Calculated properties

Crystal; Symmetry; System; Functional; Remark; Result; experiment
orthorhombic Ag2 S3 Si1; Cmc2₁, No. 36; -; PBEsol; -; enthalpy of formation -0.39 eV atom⁻¹; -
hexagonal Bi1 Te2 Ti1; P-6m2, No. 187; -; LDA (VWN); -; "DOS near EF (about ±0.2 eV) 0.801 states/eV per atom; mean carrier speed at the Fermi energy 3.562 10⁵ m/s; largest on-site spin moment 0.001 Bohr magnetons"; -
trigonal Hf1 O1 Zr1; P3m1, No. 156; -; HSE06; -; bulk modulus K 183 GPa; -
trigonal Hg2 Mg1 S6 Zn3; P3m1, No. 156; -; r2SCAN; -; volume per atom 22.1 Å³ per atom; -
hexagonal B4 Hf1 Y1; P6/mmm, No. 191; 1 + 1 superlattice; r2SCAN; -; "DOS near EF (about ±0.4 eV) 0.212 states/eV per atom; direction-averaged ωp 5.504 eV; free-carrier plasma energy in the ab plane 5.727 eV; intraband plasma frequency ωp (E ∥ c) 5.027 eV; direction-averaged ρλ 12.79 10⁻¹⁶ Ω m²; in-plane ρλ product 11.76 10⁻¹⁶ Ω m²"; -
monoclinic Pb1 Sn2 Ta9; C2/m, No. 12; -3.6% biaxial strain in the (100) plane; vdW-DF-C09; -; volume per atom 18.4 Å³ per atom; -
RaPtBr6; R-3m; -; HSE06; without LO-TO splitting; maximum zone-center phonon frequency (no LO-TO splitting) 225 cm^-1; -
cubic C4 Nb1 V3; Pm-3m, No. 221; -; PET-OMAD-S (machine-learned potential); without LO-TO splitting; maximum zone-center phonon frequency (no LO-TO splitting) 740 cm^-1; -
Cu4SeO; P-43m; -; BLYP; -; maximum phonon frequency at Γ (simulation cell) 550.3 cm^-1; -
trigonal O6 Pb1 Sr1 Te1; P312, No. 149; +1.5% shear strain between [0001] and [11-20]; r2SCAN; -; "strain energy 0.402 meV atom⁻¹; shearing stress (τ) 0.558 GPa"; -
monoclinic Pb1 Pd1 S4; C2/m, No. 12; -; LDA; without LO-TO splitting; maximum zone-center phonon frequency (no LO-TO splitting) 320 cm^-1; -
orthorhombic Co1 Cu1 Pt8; Cmmm, No. 65; -; r2SCAN+rVV10; -; volume per atom 14.4 Å³ per atom; -
tetragonal Au2 Ta1 Ti5; P-4m2, No. 115; -; PBEsol; -; "softest optical mode frequency at q = 0 (negative if unstable) 101.0 cm^-1; phonon-induced electrical resistivity parallel to the basal plane at room temperature 24.39 uOhm cm; ρc (phonon-limited, 300 K) 38.16 uOhm cm; λ 0.266; mean free path of electrons at room temperature 5.628 nm"; -
tetragonal Ag2 Be1 Si1 Te4; I-42m, No. 121; -; v2-sregTM; -; calculated direct gap Eg,dir 0.405 eV; -
LaInAl; P63/mmc; -; PBEsol; without LO-TO splitting; maximum zone-center phonon frequency (no LO-TO splitting) 271 cm^-1; -
hexagonal N2 Nb4 S1 Sn1; P-6m2, No. 187; -; rVV10; -; DOS near EF (about ±0.2 eV) 0.767 states/eV per atom; -
tetragonal Au1 Ba2 Ca1; P4/mmm, No. 123; -; PET-MAD-S 1.6 (machine-learned potential); without LO-TO splitting; maximum zone-center phonon frequency (no LO-TO splitting) 112 cm^-1; -
monoclinic Cu1 Hg2 Sc1 Te4; Cm, No. 8; -; PBEsol; -; "directionally averaged hole effective mass (harmonic mean) 0.592 m0; Voigt–Reuss–Hill shear modulus 9.47 GPa; Hill Young's modulus EH 26.39 GPa; Poisson's ratio νH in the Hill approximation 0.393; polycrystalline longitudinal elastic wave velocity vl 2.837 km s⁻¹"; -
orthorhombic Al2 As1 In2 P3; Fmm2, No. 42; -; PBEsol; -; ε(0) 12.5; -
cubic barium; Im-3m, No. 229; -; HSE06; -; calculated band-gap energy 0.00 eV; band gap = 0 eV (a metal, no gap)
triclinic Al1 Sb1 Ti4; P-1, No. 2; -; LDA; -; calculated band-gap energy 0.00 eV; -
tetragonal Sn1 V2; I4/mmm, No. 139; -; r2SCAN+D3(BJ); -; enthalpy of formation -0.11 eV atom⁻¹; -
tetragonal Al2 Co3 V1; P4/mmm, No. 123; -2.4% uniaxial strain along [001]; PET-OMat-S (machine-learned potential); without LO-TO splitting; maximum zone-center phonon frequency (no LO-TO splitting) 368 cm^-1; -
rhombohedral Ca1 Cs1 N3 O6; R3, No. 146; -; PBEsol+D3(BJ); -; calculated direct gap Eg,dir 2.630 eV; -